Within r2SCAN meta-GGA, tetragonal InTe (space group I4/mcm) is found to have a ΔH_f of -0.39 eV atom⁻¹. In the lab, it shows a formation enthalpy of -71.2 kJ/mol (298.15 K, direct synthesis in a calorimetric bomb).

Within DFT (PBEsol), ThPb (space group I4_1/amd) is found to have a ΔH_f of -0.27 eV atom⁻¹.

NaLaHf2O6 (space group I-42m) was studied in MACE-MPA-0+D3(BJ) (machine-learned potential), where its ΔH_f equals -3.50 eV atom⁻¹.

Li4AgAlSn2 (space group C2/m) was studied in DFT (PBE) (remark: doubtful: it includes the strain energy of another functional's geometry), where its ΔH_f equals -0.25 eV atom⁻¹.

Within PBE+D3(BJ), Cs3BrI2 (space group C2/m) is found to have a ΔH_f of -1.92 eV atom⁻¹.

GeCO4 (space group Cc) was studied in DFT-LDA (remark: doubtful: it includes the strain energy of another functional's geometry), where its ΔH_f equals -1.49 eV atom⁻¹.

ScAlN2 (space group R-3m) was studied in DFT-LDA, where its ΔH_f equals -1.90 eV atom⁻¹.

Within PBE+D3(BJ), HfPtS4 (space group P2/m) is found to have a ΔH_f of -0.99 eV atom⁻¹.

Within DFT (PBEsol), LaLi2Al3 (space group P6/mmm) is found to have a ΔH_f of -0.29 eV atom⁻¹.

Within WC, Ag2AlGaS4 (space group I-4) (remark: doubtful: it includes the strain energy of another functional's geometry) is found to have a ΔH_f of -0.63 eV atom⁻¹.

Pb3S2Se (space group P-3m1) was studied in DFT (PBEsol), where its ΔH_f equals -0.55 eV atom⁻¹.

Within AM05, TiWAl2Co2 (space group Pm) (remark: doubtful: it includes the strain energy of another functional's geometry) is found to have a ΔH_f of -0.31 eV atom⁻¹.

Within MACE-MPA-0 (machine-learned potential), Ga6Al2NAs7 (space group P3m1) is found to have a ΔH_f of -0.32 eV atom⁻¹.

SnSi6C7 (space group R3m) was studied in PET-OMat-S (machine-learned potential), where its ΔH_f equals -0.03 eV atom⁻¹.

Ru2Ir2Cu3Al7 (space group P4mm) was studied in DFT-LDA (remark: doubtful: it includes the strain energy of another functional's geometry), where its ΔH_f equals -0.55 eV atom⁻¹.

Within MACE-MPA-0 (machine-learned potential), TiWSi4 (space group Amm2) (remark: doubtful: it relaxed to a cell whose proportions differ from the given one's by over 8%) is found to have a ΔH_f of -0.29 eV atom⁻¹.